Q: What does HSE03 give for a neutral Zn-on-Pd antisite (Zn_Pd) in Pd4YZn8 (C2/m, #12) (26-atom supercell)?
A: The density of states within about 0.4 eV of the Fermi level is 0.379 states/eV per atom.

Q: What does r2SCAN give for a Ca-for-Mg substitution (Ca_Mg) in As4In2MgSn (I-42m, #121) (sublattice concentration 1/4)?
A: The lattice constant a is 6.157 Å, the lattice constant c is 12.07 Å, the mean distance from the doped site to its 4 nearest neighbours is 2.800 Å and the change in volume per atom is 1.928 %.

Q: What does AM05 give for Mo2Mn3Co (R-3m)?
A: The formation energy is -0.11 eV/atom.

Q: What does r²SCAN+rVV10 give for delta′-NTi2?
A: The computed band gap is 0.00 eV.

In the lab, InSe (P63/mmc) shows a band gap of 1.34 eV (single crystal, 17 K, optical absorption edge).
Task: estimate the rev-vdW-DF2 result for β-InSe (P63/mmc, #194).
Answer: computed widest gap near the Fermi level 0.268 eV and computed gap between filled and empty levels 0.268 eV

Task: estimate the SevenNet-0 (machine-learned potential) result for a neutral As-on-Ga antisite (site 3 of 4) in In2Ga4PAs5 (P3m1) (36-atom cell, from the pure elements).
Answer: formation energy 1.23 eV

Task: estimate the LDA result for the neutral Ni vacancy (V_Ni) (12-fold site) in Ni12P5 (P-1, #2) (34-atom supercell, P-rich conditions) (remark: doubtful: it includes the strain energy of another functional's geometry).
Answer: formation energy 0.08 eV

Q: What does r2SCAN give for the (100) surface of Mg3Ir2Cu (Cmmm) (4.3 Å film)?
A: The work function is 3.31 eV.

Task: estimate the BEEF-vdW result for a (10-10) slab of AuV6 (thickness ≈ 10 Å, indexed as {541} in the underlying cubic cell, Mn substituted for the outermost V).
Answer: work function 4.64 eV

Task: estimate the GW (G0W0@r²SCAN) result for an isolated sheet of Se2Te (C2/m, #12) (3-layer-thick film).
Answer: computed smallest direct gap 1.810 eV

Task: estimate the HSE06 result for Na2CrF4 (P21/c).
Answer: computed band gap 3.56 eV

Q: What does r2SCAN give for D024 Pt3Ti?
A: The density of states within about 0.4 eV of the Fermi level is 0.503 states/eV per atom.

Q: What does PBEsol give for the (100) surface of YbMn2Ge2 (I4/mmm) (5.8 Å film) (remark: doubtful)?
A: The density of states within about 0.2 eV of the Fermi level is 1.221 states/eV per atom.

Q: What does SevenNet-l3i5 (machine-learned potential) give for BrF2IRb2 (Cmcm, #63)?
A: The shear modulus (Hill average) is 6.03 GPa, the Young's modulus (Hill average) is 16.30 GPa, the highest zone-centre vibration of the computed cell is 269.1 cm⁻¹, the energy of mixing from RbIF and RbBrF in the I4/mmm structure is -12.51 meV/atom, the Poisson's ratio (Hill average) is 0.350 and the longitudinal speed of sound in a polycrystal is 2.596 km/s.

Task: estimate the SevenNet-0 (machine-learned potential) result for CrHf2Si2(100) (P4/mbm, #127) (6.4-Å-thick slab).
Answer: surface energy 2.49 J/m2

Q: What does HSE06+D3(BJ) give for an isolated sheet of MoReS4 (Cm, #8) (number of layers: 1) (remark: doubtful: it includes the strain energy of another functional's geometry)?
A: The formation energy is -0.66 eV/atom.